formula & space group & case & theory & remark & result & observed \\
\hline
epsilon-Bi2O3 & Pccn & +1.5% biaxial strain in the (100) plane & DD-r²SCANH & - & calculated smallest direct gap 3.970 eV & unstrained Bi2O3 (β, tetragonal, P-421c): band gap = 2.58 eV \\
SrMgAl$_4$ & P6/mmm, No. 191 & +2% strain applied along the [11$\bar{2}$0] axis & PET-MAD-S 1.6 (machine-learned potential) & - & wavenumber of the lowest-lying optical phonon at the Brillouin zone centre (negative if imaginary) 103.2 1/cm & - \\
Ba$_2$SrW$_2$O$_9$ & R$\bar{3}$m, No. 166 & [1$\bar{1}$00], [0001] shear strain component = +3.38% & BLYP & - & calculated smallest direct gap 2.470 eV & - \\
V6PdSb & Pm-3 & - & PBEsol & - & maximum spin magnetic moment on a single atom 0.112 μB; ν (Hill average) 0.377; isotropic aggregate V$_P$ 5.790 km s⁻¹; v$_t$ (polycrystal) 2.571 km s⁻¹; Debye characteristic temperature from elastic data 358.4 K & - \\
In$_3$AlSb$_2$As$_2$ & R3m, No. 160 & biaxial ε$_∥$ = +1.2%, (0001) plane & LDA & - & average DOS within approximately ±0.2 eV of the Fermi level 0.040 states/eV per atom & - \\
CN$_2$OS$_2$ & P2$_1$2$_1$2$_1$, No. 19 & 4 GPa & HSE06+D3(BJ) & - & calculated smallest direct gap 3.375 eV & - \\
NaLi$_2$BiI$_6$ & R3, No. 146 & biaxial ε$_∥$ = -1.5%, (0001) plane & LDA & - & calculated energy band gap 2.58 eV & - \\
Cu$_6$As$_2$O$_6$SeS & R3, No. 146 & - & r2SCAN & - & average DOS within approximately ±0.4 eV of the Fermi level 0.382 states/eV per atom & - \\
Ta2Se & P4/nmm & - & rVV10 & - & wavenumber of the lowest-lying optical phonon at the Brillouin zone centre (negative if imaginary) 43.45 1/cm & - \\
TiSi$_2$C$_3$ & P3m1, No. 156 & 10 GPa & PBEsol+DMFT & - & calculated energy band gap 1.23 eV & - \\
MnFe$_2$Pt$_3$ & P4/mmm, No. 123 & - & HSE03 & not the ground state; doubtful: the result may have an error that comes from the set-up or the analysis; without LO-TO splitting & maximum zone-center phonon frequency (no LO-TO splitting) 196 1/cm & - \\
TaRu$_2$RhAl$_2$ & P4mm, No. 99 & - & optB88-vdW & - & calculated energy band gap 0.00 eV & - \\
Au$_4$Al$_3$ & I4/mmm, No. 139 & - & HSE06 & - & mean atomic volume 16.4 Å³ per atom & - \\
AgCd$_2$InSe$_2$S$_2$ & Fmm2, No. 42 & - & r2SCAN & - & m$_e$* 0.11 m_0 & - \\
tetragonal VIr & - & biaxial ε$_∥$ = -0.5%, (100) plane & revTPSS & - & mean atomic volume 13.4 Å³ per atom & unstrained VIr (P4/mmm): volume = 13.79 Å³/atom (diffraction) \\
Pt2TeSSe2 & C2/m & - & rVV10 & - & incompressibility 47 GPa & - \\